Calculated properties

| Compound | Space group | Functional | Result | experiment |
|---|---|---|---|---|
| LiGeTaO5 | C2/c | r2SCAN shifted to the HSE06 gap | energy at which direct absorption first reaches 1 per micrometre 5.95 eV; theoretical absorption onset energy minus bandgap 0.45 eV; energy at which direct absorption first reaches 10 per micrometre 6.17 eV; 589 nm absorption coefficient due to k-conserving transitions 0.00 per μm; theoretical maximum power conversion efficiency of a 0.5 μm thick solar cell from direct absorption 0.0 % | - |
| C₆H₉N₂O₅P | Cc, No. 9 | r2SCAN+rVV10 | per-atom electron population of the occupied C(2p) states 2.7; centroid of the occupied C 2p PDOS (E_VBM = 0) -4.93 eV; per-atom electron population of the occupied H(1s) states 0.6; centroid of the occupied H 1s PDOS (E_VBM = 0) -6.45 eV; per-atom electron population of the occupied P(3p) states 1.1; centroid of the occupied P 3p PDOS (E_VBM = 0) -5.03 eV | - |
| BaZnBiAs | I4/mmm | r2SCAN+rVV10 | wavelength at the reflectance minimum 550 nm; reflectance at the dip minimum 26 % | - |
| SnHfS₃ | Pnma, No. 62 | r2SCAN+rVV10 | mean Bader charge on hafnium atoms 2.24 e; mean Bader charge on tin atoms 1.09 e; mean Bader charge on sulfur atoms -1.11 e | - |
| CrO(OH) (chromium oxide hydroxide) | R3m, No. 160 | r2SCAN+U+rVV10 | shear elastic modulus 51.3 GPa; elastic modulus (E) 136 GPa; lateral contraction ratio ν 0.33; crystal density 4.10 g/cm3; K 129 GPa; AU 5.0 | CrO(OH) (Pmn21): bulk modulus = 191 GPa (300 K, synchrotron X-ray diffraction to 6.2 GPa); CrO(OH) (bracewellite, Pnma): density = 4.47 g/cm³ (single crystal) |
| RhBa₄ | Cmce, No. 64 | r2SCAN+rVV10 | total magnetic moment per atom 0.1 Bohr magnetons per atom | - |
| TiV4Fe5 | P4/mmm | r²SCAN | wavelength at the reflectance minimum 560 nm; reflectance at the dip minimum 47 % | - |
| WLi₂Br₆ | R3̄, No. 148 | r2SCAN+U+rVV10 shifted to the HSE06 gap | theoretical absorption onset energy minus bandgap 0.28 eV; energy at which direct absorption first reaches 10 per micrometre 3.09 eV; 589 nm absorption coefficient due to k-conserving transitions 5.0 per μm; theoretical maximum power conversion efficiency of a 0.5 μm thick solar cell from direct absorption 22.4 % | - |
| Sc6RhZn5 | Cmmm | r²SCAN | Sc–Rh nearest-neighbor distance 2.81 Å; Sc–Zn nearest-neighbor distance 2.84 Å | - |
| Ru₄Ti₅Zr | P4/mmm, No. 123 | r²SCAN | formation enthalpy -0.7 eV per atom | - |
| ScO (scandium monoxide) | Pmmn, No. 59 | r²SCAN | elastic modulus c44 77.5 GPa; elastic modulus c55 53.1 GPa; elastic modulus c66 39.5 GPa | - |
| Nb₂La₂O₅Se₂ | I4/mmm, No. 139 | r²SCAN | mean atoms-in-molecules (AIM) basin volume for La 18.8 Å^3; mean atoms-in-molecules (AIM) basin volume for Nb 11.1 Å^3; mean atoms-in-molecules (AIM) basin volume for O 15.0 Å^3; mean atoms-in-molecules (AIM) basin volume for Se 29.0 Å^3 | - |